formula  symmetry  system  functional  remark  result  experimental value
Sn9Si2C  P3m1  [1-100] axis strained uniaxially by -0.8%  DFT (PBEsol)  -  density of states N(E) averaged over approximately EF ± 0.4 eV 0.232 states/eV per atom; strain energy Es 0.268 meV/atom; uniaxial stress σ (positive in tension) -0.426 GPa  -
Ag2Al5  C2/m  -  r2SCAN meta-GGA  -  cell volume per atom 16.2 A^3/atom  -
ordered MgHf0.5Zr0.5N2  P2/m  -  HSE06 hybrid DFT  -  cell volume per atom 11.3 A^3/atom  -
LiAgCrO4  I-4  [001] axis strained uniaxially by +3.6%  DFT (PBEsol)  -  strong-absorption onset (α = 10 μm⁻¹) 1.870 eV; reflectance R at λ = 589 nm 31.93 %; index of refraction at 589 nm 3.188; extinction coefficient κ (λ = 589 nm) 1.093; index of refraction at 193 nm 1.765; extinction coefficient κ (λ = 193 nm) 0.983  -
Ga4NAs2P  R3m  under 2.5 GPa  r2SCAN meta-GGA  -  cell volume per atom 18.7 A^3/atom  -
MoMnFeZn  F-43m  -  DFT-LDA  -  cell volume per atom 11.8 A^3/atom  -
Sr2Fe2BiSbN  Cm  -  PET-OMat-S (machine-learned potential)  -  arithmetic mean of the Voigt and Reuss shear moduli 21.90 GPa; Young's modulus E in the Hill approximation 57.72 GPa; Voigt-Reuss-Hill Poisson ratio ν_VRH 0.318; longitudinal wave velocity of the polycrystalline aggregate 3.509 km s⁻¹; polycrystalline shear wave velocity 1.813 km s⁻¹; Debye temperature ΘD from the average sound velocity 214.1 K  -
CaAl2P2  P63/mmc  -  r2SCAN meta-GGA  -  cell volume per atom 21.3 A^3/atom  -
tetragonal barium tungstate  -  under biaxial strain of -2% in the (100) plane  HSE06 hybrid DFT  -  length of lattice vector c 12.46 Å; calculated density 6.405 g/cm^3; mean nearest-neighbour distance 1.936 Å; d_min(O–first shell) 1.781 Å; maximum distance from O to its first-shell neighbors 1.784 Å; relative change in the (100) interplanar spacing 2.109 %  unstrained BaWO4 (I41/a): a = 5.61, c = 12.71 Å; unstrained BaWO4 (tetragonal, I41/a): density = 6.4 g/cm³
GeSe2 (germanium diselenide)  Fdd2  -  PET-OMat-S+D3(BJ) (machine-learned potential)  -  cell volume per atom 29.0 A^3/atom  -
WNb3C2N2  P3m1  -  r2SCAN meta-GGA  -  formation energy per atom -0.74 eV/atom  -
AgLi2LaBi2  P-3m1  -  DFT (PBEsol)  -  C44 15.98 GPa; Voigt-Reuss-Hill Poisson ratio ν_VRH 0.361; longitudinal wave velocity of the polycrystalline aggregate 2.916 km s⁻¹; polycrystalline shear wave velocity 1.358 km s⁻¹; Debye temperature ΘD from the average sound velocity 159.3 K  -
Ca2TeSO8  P-4m2  -  HSE06 hybrid DFT  -  cell volume per atom 28.7 A^3/atom  -
ordered Cd0.5Zn0.5SiO3  P3m1  -  B3LYP  -  calculated minimum direct band gap 2.049 eV; median photon energy hν for optical transitions 11.35 eV  -
Fe10Ga5Sn  Immm  -  WC  doubtful: it includes the strain energy of another functional's geometry  formation energy per atom -0.02 eV/atom  -
Co4PdNi  P-6m2  -  MACE-MPA-0 (machine-learned potential)  without LO-TO splitting  highest optical phonon frequency at Γ 260 cm^-1  -